Calculated properties

crystal, symmetry, case, theory, remark, result, experiment
rhombohedral CNH6F, "R3m, no. 160", -, CHGNet 0.3.0+D3(BJ) (machine-learned potential), -, volume 8 Å³/atom, -
orthorhombic AlBN2, "Pmm2, no. 25", P = 2 GPa, r²SCAN+rVV10, -, mean electron effective mass 0.48 m_e, -
orthorhombic GeAs2S2Te2, "Imm2, no. 44", -, DFT-PBEsol, -, volume 24 Å³/atom, -
CaLaIn4, F-43m, -, DFT (LDA), -, formation energy -0.5 eV/atom, -
trigonal Hf3Se2Te4, "P-3m1, no. 164", -, rVV10, -, density of states within about 0.2 eV of the Fermi level 0.276 states/eV per atom; shear modulus (Hill average) 20.01 GPa; Young's modulus (Hill average) 49.37 GPa; elastic constant C11 81.10 GPa; elastic constant C12 16.16 GPa; elastic constant C13 13.51 GPa, -
monoclinic C8H18N2O4, "C2/m, no. 12", -, r²SCAN+D3(BJ), -, volume 8 Å³/atom, "volume 8.38 Å³/atom (298 K, diffraction)"
triclinic C10H8N2O2S, "P-1, no. 2", -, rVV10, doubtful, hole mass (harmonic mean over directions) 3.426 m_e, -
WC-type ZrTe, -, -3% [1-100] uniaxial strain, DFT-r2SCAN, -, "density of states within about 0.2 eV of the Fermi level 0.128 states/eV per atom; energy relative to the unstrained cell 7.052 meV/atom; uniaxial stress, positive in tension -3.200 GPa", -
NbPtCu4, F-43m, +1.2% biaxial strain in the (001) plane, SG4, -, volume 13 Å³/atom, -
orthorhombic Co4Pt3Ni, "Immm, no. 71", -, DFT-PBEsol, -, volume 12 Å³/atom, -
orthorhombic Fe5CoGa2, "Pbam, no. 55", -, LDA (VWN), -, density of states within about 0.4 eV of the Fermi level 0.832 states/eV per atom; spin polarisation near the Fermi level -54.74 %; largest spin moment on one atom 2.386 μB, -
tetragonal Sc3Co2Zn, "P4/mmm, no. 123", -, DFT-r2SCAN, not the ground state; doubtful, volume 16 Å³/atom, -
trigonal Hg6Se5Te, "P-3m1, no. 164", -, DFT-r2SCAN, -, volume 25 Å³/atom, -
orthorhombic ordered Cd0.2Zn0.8Se0.2Te0.8, "Imm2, no. 44", -, DFT-PBEsol, -, elastic Debye temperature 216.4 K; hole mass (harmonic mean over directions) 0.187 m_e, -
rhombohedral SiCl3, "R-3, no. 148", P = 1.5 GPa, DFT (LDA), -, computed smallest direct gap 4.759 eV, -
cubic Fe7InN2, "Fm-3m, no. 225", -0.75% isotropic strain within the (001) plane, DFT-HSE06, -, density of states within about 0.2 eV of the Fermi level 0.255 states/eV per atom; spin polarisation near the Fermi level -37.73 %; largest spin moment on one atom 3.148 μB, -
orthorhombic ordered Cs2MgSn0.5Si0.5, "Amm2, no. 38", -, PBE0-1/3, -, volume 45 Å³/atom, -
magnetite (Fe3O4), -, "+2% uniaxial deformation along [110], cell otherwise fixed", DFT-HSE06, -, largest spin moment on one atom 4.045 μB, "unstrained Fe3O4 (Fd-3m): ordered moment 3.7 μB (powder, for Fe, 298 K, B (octahedral) site, room temperature uncertain)"
trigonal Rh4NiCu, "P3m1, no. 156", -1.6% [0001] uniaxial strain, DFT-PBEsol, -, volume 13 Å³/atom, -
Sc2Sb, P4/nmm, -, OFR2, -, density of states within about 0.2 eV of the Fermi level 0.873 states/eV per atom, -
tetragonal ZrAu6Al, "P4/mmm, no. 123", -, EAM (force field), doubtful: it relaxed to a cell whose proportions differ from the given one's by over 8%; without LO-TO splitting, highest zone-center phonon frequency 198 cm-1, -
trigonal Co5Pd, "P-3m1, no. 164", -, EAM (force field), -, lowest optical phonon at the zone centre (negative if imaginary) 57.94 cm⁻¹, -
tetragonal Au4Ag, "I4/m, no. 87", -, DFT-r2SCAN, -, volume 18 Å³/atom, -
trigonal ordered MoS0.75Se0.25Te, "P3m1, no. 156", -, rev-vdW-DF2, -, volume 22 Å³/atom, -
Mg3Cd2Zn3S8, Cm, at 12 GPa, DFT-r2SCAN, -, hole mass (harmonic mean over directions) 0.618 m_e, -
orthorhombic PbAg2GeO4, "I222, no. 23", P = 16 GPa, SCAN, -, mean electron effective mass 0.71 m_e, -
cubic Laves phase NbCo2, -, -, DFT-r2SCAN, -, density of states within about 0.2 eV of the Fermi level 1.475 states/eV per atom; shear modulus (Hill average) 129.2 GPa; Young's modulus (Hill average) 331.7 GPa; elastic constant C11 401.0 GPa; elastic constant C12 182.5 GPa; elastic constant C44 144.6 GPa, Young's modulus 290 GPa (nanoindentation)
tetragonal ordered SrTa0.5Nb0.5NO2, "P4cc, no. 103", P = 7.5 GPa, DFT-r2SCAN, -, mean electron effective mass 0.56 m_e, -
Nb2Co2GaP, I-42d, -, DFT-PBEsol, -, mean electron effective mass 0.85 m_e, -
monoclinic Pd3Au2Ga2, "C2/m, no. 12", -, PET-OMAD-S (machine-learned potential), -, volume 16 Å³/atom, -
cubic W3Au, "Pm-3n, no. 223", -1.6% [111] uniaxial strain, rev-vdW-DF2, doubtful, density of states within about 0.2 eV of the Fermi level 0.618 states/eV per atom, -
Lu3Se2S, Immm, -, PET-MAD-S 1.6 (machine-learned potential), without LO-TO splitting, highest zone-center phonon frequency 293 cm-1, -